Compound; Symmetry; Method; Calculated Eg [eV]; experiment
NaTaO3; R3c, No. 161; HSE06; 4.44; NaTaO3 (orthorhombic perovskite, Pnma): band gap 4.0 eV
LaCuSb2; P4/nmm, No. 129; r²SCAN+rVV10; 0.00; band gap 0 eV (a metal, no gap)
LiSbSe2; Fd-3m, No. 227; HSE06; 1.57; -
LiF2; C2/m, No. 12; HSE06; 4.87; -
LuPdAs; P6_3mc, No. 186; r2SCAN; 0.00; -
K2NiF4-type Cs2CdCl4; I4/mmm; HSE06; 4.54; Cs2CdCl4 (Ruddlesden-Popper n=1, I4/mmm): optical gap 4.91 eV (nanostructure, 11 nm, diffuse reflectance UV-vis)
LiGe2Cl3; P-3m1, No. 164; HSE06; 1.22; -
Cu5ZnAl3; P-62m; r2SCAN; 0.00; -